Simulation summary

Formula & Space group & System & experiment & Theory & Remark & Mean atomic volume [Å³/atom] \\
\hline
TbAs & Fm-3m & +1% uniaxial strain along [110] & unstrained TbAs (Fm-3m): volume 24.73 Å³/atom (diffraction) & MACE-MPA-0 (machine-learned potential) & - & 25.2 \\
SnGe3Si2N8 & Imm2 & +2% biaxial strain in the (001) plane & - & PET-OMat-S (machine-learned potential) & - & 10.4 \\
RhNi$_{2}$Fe$_{3}$ & P3m1 & - & - & DFT-PBEsol & - & 11.6 \\
TaNbP2 & Imm2 & -0.5% biaxial strain in the (010) plane & - & DFT (LDA) & - & 15.2 \\
NiMnSb & I$\bar{4}$m2 & - & NiMnSb (F-43m): volume 17.16 Å³/atom (diffraction) & DFT-PBE & not the ground state & 17.4 \\
Ba$_{2}$SrTi$_{3}$O$_{9}$ & P4mm & biaxial ε$_{∥}$ = +2.4%, (001) plane & - & PET-OMat-S+D3(BJ) (machine-learned potential) & - & 13.0 \\
SrCu$_{2}$S$_{2}$ & I4/mmm & - & - & DFT-PBEsol & - & 17.1 \\
In$_{2}$CTe & R3m & biaxial ε$_{∥}$ = +2%, (0001) plane & - & PBE+D4 & - & 25.7 \\